{"formula": "Mn2RhAuSb2", "sg": "P-4m2", "xc": "LAK", "atomic volume [Å3/atom]": 21.4}
{"formula": "Hf2TiNi", "sg": "P4/mmm", "xc": "DFT (PBEsol)", "atomic volume [Å3/atom]": 17.2}
{"formula": "HfTaNbWSi2", "sg": "Cm", "xc": "HSE06 hybrid DFT", "atomic volume [Å3/atom]": 16.1}
{"formula": "CaCu3Ge4O12", "sg": "Im-3", "xc": "DFT (PBEsol)", "atomic volume [Å3/atom]": 9.5}
{"formula": "β-cristobalite-type germanium oxide", "sg": "I-42d", "measured": "GeO2 (P42/mnm): volume = 9.21 Å³/atom (diffraction)", "xc": "DFT (PBEsol)", "atomic volume [Å3/atom]": 16.1}
{"formula": "TaSi", "sg": "Pnma", "xc": "r2SCAN meta-GGA", "atomic volume [Å3/atom]": 15.2}
{"formula": "Mn2SnPb3", "sg": "Fmm2", "xc": "DFT (PBEsol)", "atomic volume [Å3/atom]": 21.3}
{"formula": "WNi3Ga2", "sg": "P4/mmm", "xc": "r2SCAN meta-GGA", "atomic volume [Å3/atom]": 12.3}
{"formula": "ordered BiTa0.5Nb0.5O4", "sg": "P2", "xc": "DFT (PBEsol)", "atomic volume [Å3/atom]": 13.1}
{"formula": "Ag8Al", "sg": "I4/mmm", "xc": "EAM (force field)", "atomic volume [Å3/atom]": 17.0}
{"formula": "Ga4Al2N3AsP2", "sg": "R3", "xc": "DFT (PBEsol)", "atomic volume [Å3/atom]": 15.5}
{"formula": "WIr2In", "sg": "P4/mmm", "xc": "r2SCAN meta-GGA", "atomic volume [Å3/atom]": 15.8}
{"formula": "molybdenum(IV) chloride", "sg": "C2/m", "xc": "r2SCAN+rVV10", "atomic volume [Å3/atom]": 22.9}
{"formula": "LaIrZn", "sg": "Imma", "xc": "DFT (PBEsol)", "atomic volume [Å3/atom]": 18.6}
{"formula": "Mg2Pb3S3Se2", "sg": "R-3m", "xc": "r2SCAN meta-GGA", "atomic volume [Å3/atom]": 24.1}
{"formula": "FrICl2", "sg": "R-3m", "xc": "DFT (PBEsol)", "atomic volume [Å3/atom]": 35.5}